Computed values

LiCdScF₆ (P3̄1c, #163) | DFT-r2SCAN | calculated bandgap 6.3 eV
AgSbI₄ (C2/c, #15) | r²SCAN+rVV10 | net spin moment 0.0 μB per atom
MgPdSn (Pnma) | DFT-r2SCAN | average volume per atom 21 A^3/atom
InSiTe₃ (R3̄, #148) | r²SCAN+rVV10 | conduction-band effective mass 0.40 m_e
BC₂N (R3m, #160) | DFT-r2SCAN | D_calc 3.48 g/cm^3 | signed distance to the hull of all other phases (positive above) 281 meV/atom | cohesive energy 6.96 eV atom⁻¹
CuBSeS (I2₁2₁2₁, #24), temperature: 300, bands: hse06, carriers: holes, doping: 19 | perturbation theory (r²SCAN) | ε_inf specified in the AMSET settings 8.4
Cs₂P₃ (Fmmm, #69) | DFT-r2SCAN | average volume per atom 36 A^3/atom; vs expt.: volume 35.29 Å³/atom (diffraction)
KLaSe₂ (R3̄m, #166) | DFT-r2SCAN | electronic dielectric permittivity ε_el (r2SCAN meta-GGA) 4.85
CsCo₂VS₆ (Cm, #8), temperature: 300 | Boltzmann equation in PET-MAD, on a structure that the potential relaxed and DFT didn't | mean phonon thermal conductivity κ_ph at room temperature from the Peierls-Boltzmann equation with a learned interatomic potential 1.47 W m-1 K-1 | κ_ph at room temperature along the most thermally conductive direction, from the BTE using a machine learning potential (MLP) 2.30 W m-1 K-1 | lowest principal lattice thermal conductivity (LTC) at room temperature from a phonon BTE calculation with a machine learning potential (MLP) 0.59 W m-1 K-1 | max-to-min anisotropy ratio of the phonon thermal conductivity at room temperature from BTE calculations with a machine-learned force field 3.92 | directionally averaged lattice thermal conductivity κ_L of the isotopically pure crystal at room temperature from the phonon BTE with an ML potential 1.48 W m-1 K-1 | avg. phonon linewidth/frequency (300 K, BTE, ML potential) 3.6 %
RaSiCl₆ (R3̄m, #166) | DFT-r2SCAN | average volume per atom 26 A^3/atom
In₃AsSe₃ (R3m, #160) | r²SCAN+rVV10 | signed distance to the hull of all other phases (positive above) 1 meV/atom
ScRhPd₂H₂ (I4/mmm, #139) | phonons alone in r²SCAN, at 300 K | electronic mean free path ℓ at room temperature calculated with r²SCAN 16.7 nm